Computed values

monoclinic calcium zinc oxide Ca$_{3}$ZnO$_{4}$ [Pm] by rigid-ion Morse (force field) → lowest optical phonon at the zone centre (negative if imaginary) 32.87 cm⁻¹
orthorhombic Ag$_{2}$GeTe$_{2}$S [Cmc2$_{1}$] by rev-vdW-DF2 → lowest optical phonon at the zone centre (negative if imaginary) 18.40 cm⁻¹
rhombohedral HgCd$_{4}$Se$_{2}$Te$_{3}$ [R3m] by SevenNet-0 (machine-learned potential) (remark: without LO-TO splitting) → highest zone-center phonon 165 cm-1
orthorhombic RbAu$_{2}$PSe$_{4}$ [I222], under 1.5 GPa by hybrid DFT (HSE06) → lattice constant a 6.407 Å, lattice constant b 8.079 Å, lattice constant c 8.674 Å, density 6.111 g/cm³, mean distance to the nearest neighbour 2.442 Å, mean distance from the Rb site to its 8 nearest neighbours 3.566 Å
trigonal In$_{5}$AlP$_{4}$Sb$_{2}$ [P3m1], ε_[1$\bar{1}$00] = -1.5%, uniaxial by GAM (remark: without LO-TO splitting) → highest zone-center phonon 411 cm-1
YNbSn [P4/nmm] by PET-MAD-S 1.6 (machine-learned potential) (remark: doubtful: the cell is unstable against strain in DFT) → elastic constant C44 43.55 GPa, Poisson's ratio (Hill average) 0.364
cubic In-Bi compound InBi [F$\bar{4}$3m] by DFT (PBEsol) → volume 38 Å³/atom [experimental value: InBi (P4/nmm): volume = 29.88 Å³/atom (diffraction)]
orthorhombic LuHfNO$_{2}$ [I2$_{1}$2$_{1}$2$_{1}$] by DFT (PBEsol) (remark: without LO-TO splitting) → highest zone-center phonon 852 cm-1
Sc2AsN [P4/mmm] by PET-OMat-S (machine-learned potential) → lowest optical phonon at the zone centre (negative if imaginary) -237.9 cm⁻¹
monoclinic BeCd$_{4}$Se$_{2}$Te$_{3}$ [Cm] by DFT (PBEsol) → electron effective mass 0.08 m_e
AlSiCN [P3m1], -1.2% biaxial strain in the (0001) plane by DFT (LDA) (remark: without LO-TO splitting) → highest zone-center phonon 832 cm-1
monoclinic yttrium lead oxide Y$_{5}$Pb$_{2}$O$_{12}$ [C2/m] by MACE-MPA-0 (machine-learned potential) → bulk modulus 132 GPa
Ca2Mg3Pd [R-3m] by SevenNet-l3i5 (machine-learned potential) → formation energy -0.3 eV/atom
Sc2InAlN4 [C2/m] by DFT (r2SCAN) → lowest optical phonon at the zone centre (negative if imaginary) 154.1 cm⁻¹
Ta2Nb4Mo3W3 [I4/mmm] by DFT (PBEsol) → volume 16 Å³/atom
Sr4Ga2Al [R-3m] by BEEF-vdW → density of states within about 0.2 eV of the Fermi level 0.870 states/eV per atom